Simulation summary

Compound & Space group & System & Functional & Remark & Result & experiment \\
\hline
Ni$_2$NBr & P$\bar{6}$m2, #187 & - & r2SCAN & doubtful & volume 13.4 Å³ per atom & - \\
Hf$_4$ZrCN$_4$ & R3m, #160 & +2% biaxial strain parallel to (0001) & PBE & - & density of states within about 0.2 eV of the Fermi level 0.312 states/eV per atom; energy relative to the unstrained cell 13.67 meV/atom; mean in-plane stress, positive in tension 9.229 GPa & - \\
ZrVSiGe & Pmm2 & -1.2% biaxial strain in the (001) plane & MACE-MPA-0 (machine-learned potential) & doubtful: it relaxed to a cell whose proportions differ from the given one's by over 8% & energy relative to the unstrained cell 2.624 meV/atom; mean in-plane stress, positive in tension -2.036 GPa & - \\
V-Cu-Ga compound V$_5$Cu$_4$Ga$_4$ & I4/m, #87 & - & PBE & - & largest spin moment on one atom 0.000 μB & - \\
BiSbS$_3$ & - & nanosheet & revTPSS & - & ionization potential 6.31 eV & - \\
ordered Sc$_{0.5}$Al$_{0.5}$N & P3m1, #156 & under uniaxial strain of -3.6% in the [11$\bar{2}$0] direction, other dimensions fixed & GLLB-SC & - & mean electron effective mass 0.34 electron masses & - \\
ordered Sn$_{0.25}$Ge$_{0.25}$Si$_{0.5}$O$_2$ & Pmmm, #47 & - & MACE-MPA-0 (machine-learned potential) & - & volume 9.6 Å³ per atom & - \\
lithium niobium chloride (LiNbCl$_6$) & - & nanosheet & HSE06@PBE & - & calculated band gap 3.87 eV & - \\
WSbCl & P-6m2 & - & rev-vdW-DF2 & - & formation energy 0.16 eV per atom & - \\
Mn-Ag-Zn compound Mn$_2$AgZn & P4/mmm, #123 & - & PET-OMat-S (machine-learned potential) & not the ground state & lowest optical phonon at the zone centre (negative if imaginary) 94.85 cm⁻¹ & - \\
Zr2Co2PSb & R3m & - & r2SCAN & doubtful: it includes the strain energy of another functional's geometry & formation energy -0.86 eV per atom & - \\
orthorhombic BaCl$_2$ & Pnma, #62 & -0.75% biaxial strain parallel to (100) & PET-OMat-S (machine-learned potential) & - & volume 30.6 Å³ per atom & unstrained BaCl2 (Pnma): volume = 29.24 Å³/atom (diffraction) \\
Tl & P63/mmc & - & PBE & - & density of states within about 0.2 eV of the Fermi level 0.462 states/eV per atom; mean Fermi velocity 10.54 10⁵ m/s; shear modulus (Hill average) 5.26 GPa; Young's modulus (Hill average) 14.83 GPa; elastic constant C11 29.66 GPa; elastic constant C12 25.22 GPa & shear modulus = 2.67 GPa, Young's modulus = 7.9 GPa (293 K, low reliability), C11 = 40.8 GPa (single crystal, 300 K, ultrasonic pulse-echo), C12 = 35.4 GPa (single crystal, 300 K) \\
InSbTe$_3$ & - & nanosheet, in the unit cell of BiSbTe$_3$ & r2SCAN & doubtful & electron affinity 4.59 eV & - \\
potassium zinc oxide (K$_2$Zn$_6$O$_7$) & P4$_2$/mnm, #136 & - & mBJ & doubtful & hole mass (harmonic mean over directions) 2.069 m_e & - \\
ScSbSeTe2 & Imm2 & - & r2SCAN & - & formation energy -0.57 eV per atom & - \\